Calculated properties

- TaVO5 (space group P21/m), at 10 GPa: r²SCAN longest distance from V to its first shell of neighbours 1.973 Å, change in volume -4.992 %
- MoTe2, two-dimensional crystal, -2.4% biaxial strain in its plane: LDA energy relative to the unstrained cell 15.67 meV/atom, mean in-plane stress, positive in tension -3.095 N/m
- KMn2As2 (space group I4/mmm): PBEsol (remark: not the ground state) density of states within about 0.2 eV of the Fermi level 0.659 states/eV per atom, spin polarisation near the Fermi level -56.83 %, largest spin moment on one atom 1.993 μB
- Nb6InPb (space group Pm-3), +3% biaxial strain in the (001) plane, other dimensions held: PET-OMAD-S (machine-learned potential) energy relative to the unstrained cell 31.14 meV/atom, mean in-plane stress, positive in tension 8.326 GPa
- wurtzite GaN (space group P63mc), +1.5% biaxial strain in the (11-20) plane: PBE lattice constant a 3.247 Å, lattice constant c 5.320 Å, density 5.793 g/cm³, mean distance to the nearest neighbour 1.976 Å, shortest distance from Ga to its first shell of neighbours 1.976 Å, longest distance from Ga to its first shell of neighbours 1.996 Å; vs expt.: unstrained GaN (hexagonal, P63mc): a = 3.189, c = 5.185 Å; unstrained GaN (wurtzite, P63mc): density = 6.1 g/cm³ (300 K)
- IrNi3GeSi3 (space group Pm): BLYP formation energy -0.29 eV per atom
- Bi3Te2Se (space group P-3m1): HSE06 (remark: doubtful: the step to a band edge, which was taken from another method's bands, may not hold here) computed band gap 0.00 eV
- InAl5P2As4 (space group Pmm2), -2.4% biaxial strain in the (010) plane: r²SCAN hole mass (harmonic mean over directions) 0.302 m_e
- WFe2Al (space group I4/mmm): EAM (force field) (remark: doubtful) bulk modulus 172 GPa
- CdBiSbTe4, sheet, on the lattice of MnBiSbTe4: HSE06 ionization energy 5.02 eV
- CaZnO2 (space group P3m1), -4.5% biaxial strain in the (11-20) plane: HSE06 computed band gap 3.23 eV
- NbO2 (space group I41/amd), at 6 GPa: WC density of states within about 0.2 eV of the Fermi level 0.235 states/eV per atom
- 51R-SiC (space group R3m), +1.5% biaxial strain in the (0001) plane: GFN1-xTB (tight binding) computed smallest direct gap 3.011 eV; vs expt.: unstrained SiC (cubic, F-43m): smallest direct gap = 6.0 eV (300 K)
- BN, sheet, +2.4% uniaxial strain along a shortest lattice vector, other dimensions held: r²SCAN energy relative to the unstrained cell 14.21 meV/atom, uniaxial stress, positive in tension 6.858 N/m
- Ba2TiTaO6 (space group P4/mmm): PBE magnetic moment 0.02 μB per atom
- rosiaite-type SrSb2O6, -3.6% biaxial strain in the (0001) plane, other dimensions held: PBE0@PBE computed smallest direct gap 6.141 eV
- ScPb2NbO6 (space group Amm2), +1% biaxial strain in the (100) plane: PET-OMAD-S (machine-learned potential) energy relative to the unstrained cell 1.373 meV/atom, mean in-plane stress, positive in tension 1.547 GPa
- ordered Ge0.5Si0.5O2 (space group Cmmm), -1.2% uniaxial strain along [100]: r²SCAN volume 8.5 Å³ per atom
- TaW2 (space group Fmmm), +1.5% biaxial strain in the (001) plane, other dimensions held: SevenNet-0 (machine-learned potential) (remark: without LO-TO splitting) highest zone-center phonon 159 cm⁻¹
- SrPbSn2O6 (space group P4/mmm): PBEsol (remark: doubtful) hole mass (harmonic mean over directions) 1.354 m_e
- Ba8As4OH2 (space group I4/mmm): PBEsol elastic constant C13 19.28 GPa, elastic constant C33 83.00 GPa, elastic constant C44 13.57 GPa, Poisson's ratio (Hill average) 0.283, longitudinal speed of sound in a polycrystal 3.550 km/s, transverse speed of sound in a polycrystal 1.953 km/s
- InAlO3 (space group Imma), +1% biaxial strain in the (010) plane: PBE energy relative to the unstrained cell 2.378 meV/atom, mean in-plane stress, positive in tension 3.937 GPa
- α-quartz GeO2 (space group P3221): rigid-ion Morse (force field) volume 16.6 Å³ per atom; vs expt.: volume = 13.54 Å³/atom (298 K, diffraction)
- In2GaP2Bi (space group P3m1), -1.5% biaxial strain in the (0001) plane: PBEsol volume 26.7 Å³ per atom
- CrNbS4 (space group P-6m2), at 2 GPa: rVV10 (remark: doubtful) lowest optical phonon at the zone centre (negative if imaginary) 31.20 cm⁻¹
- PtNi2GeSi2 (space group Pm), on the lattice of CoNi2GeSi2: AM05 computed band gap 0.00 eV
- B2 AlRu (space group Pm-3m), on the lattice of TiRu: PBEsol elastic constant C44 108.0 GPa, Poisson's ratio (Hill average) 0.259, longitudinal speed of sound in a polycrystal 6.163 km/s, transverse speed of sound in a polycrystal 3.514 km/s, elastic Debye temperature 480.8 K; vs expt.: unstrained AlRu (Pm-3m): Poisson's ratio = 0.28 (polycrystal, experimental column of Table 8)
- Li2HgPb (space group P63/mmc): PBEsol (remark: doubtful: differences from other cells or methods may come from unequal k-meshes, smearings or other settings; without LO-TO splitting) highest zone-center phonon 346 cm⁻¹
- PbSnSSe (space group R3m): PET-OMat-S (machine-learned potential) shear modulus (Hill average) 14.76 GPa, Young's modulus (Hill average) 39.13 GPa, elastic constant C11 67.95 GPa, elastic constant C12 26.18 GPa, elastic constant C13 28.18 GPa, elastic constant C33 43.16 GPa
- KCrS2 (space group R-3m), on the lattice of KTiS2: WC magnetic moment 0.75 μB per atom
- Li4NbCo3O8 (space group R-3m): r²SCAN largest spin moment on one atom 2.792 μB
- BaSiO3 (space group Amm2): RPBE volume 14.1 Å³ per atom